Calculated properties

## NbMo3C2N2 [P3m1]
PET-MAD-S 1.6 (machine-learned potential) results
G_Hill: 166.1 GPa
Hill-averaged Young's modulus: 412.1 GPa
elastic constant C11: 451.1 GPa
elastic constant C12: 155.8 GPa
elastic constant C13: 155.1 GPa
elastic constant C33: 559.0 GPa

## W3AlC2 [P63/mmc], [0001] axis strained uniaxially by -2.4%
PET-OMAD-S (machine-learned potential) results
volume: 12.1 Å³ per atom

## C54 TiGe2, under biaxial strain of -1.5% in the (001) plane
PET-OMat-S (machine-learned potential) results
volume: 15.8 Å³ per atom
experiment: unstrained TiGe2 (Fddd): volume 15.97 Å³/atom (diffraction)

## MnCoOS [Cm]
MACE-MPA-0 (machine-learned potential) results
remark: doubtful: it relaxed to a cell whose proportions differ from the given one's by over 8%
G_Hill: 13.75 GPa
Hill-averaged Young's modulus: 39.21 GPa
highest Gamma-point phonon wavenumber of the calculated cell: 433.4 1/cm
Hill-averaged Poisson ratio: 0.426
isotropic aggregate VP: 4.931 km/s
polycrystalline shear wave velocity: 1.770 km/s

## VBr2 [P-3m1]
r²SCANh results
remark: not the ground state
largest atomic spin magnetic moment: 2.686 μ_B

## Pb7S4Se3 [R3m]
GGA-PBEsol results
volume: 26.8 Å³ per atom

## InGaNSb [R3m], -1.6% uniaxial strain along [0001]
PET-OMat-S (machine-learned potential) results
volume: 22.2 Å³ per atom

## ScN [Fm-3m], keeping the InN lattice
DFT-LDA results
isotropic aggregate VP: 8.543 km/s
polycrystalline shear wave velocity: 5.484 km/s
Debye characteristic temperature from elastic data: 774.8 K
experiment: unstrained ScN (Fm-3m): Debye temperature 721 K

## Zn5S3SeTe [Imm2]
PET-OMAD-S (machine-learned potential) results
volume: 21.4 Å³ per atom

## TaZrSe3Te [P3m1]
GGA-PBEsol results
near-Fermi-level density of states (DOS, window half-width ≈ 0.2 eV): 0.561 states/eV per atom

## In3N2Sb [I-4m2]
MACE-MPA-0 (machine-learned potential) results
remark: without LO-TO splitting
maximum zone-center phonon frequency (no LO-TO splitting): 418 1/cm

## AlB2-type YB2, [11-20] axis strained uniaxially by -2%
PET-MAD-S 1.6 (machine-learned potential) results
remark: without LO-TO splitting
maximum zone-center phonon frequency (no LO-TO splitting): 629 1/cm

## TiCo2Al2 [I4/mmm]
GGA-PBE results
elastic constant C13: 129.6 GPa
elastic constant C33: 164.7 GPa
elastic constant C44: 124.6 GPa
largest atomic spin magnetic moment: 1.328 μ_B
Hill-averaged Poisson ratio: 0.293
isotropic aggregate VP: 6.516 km/s

## LuNbS4 [I-4m2], external pressure of 3 GPa
RPBE results
near-Fermi-level density of states (DOS, window half-width ≈ 0.2 eV): 0.153 states/eV per atom

## anatase HfO2
DFT-LDA results
remark: doubtful: it includes the strain energy of another functional's geometry
enthalpy of formation: -3.82 eV/atom
experiment: HfO2 (phase not stated): formation enthalpy -271 kcal/mol (298 K)

## Ag3Cu3Sn2 [Pm]
r²SCAN results
volume: 16.5 Å³ per atom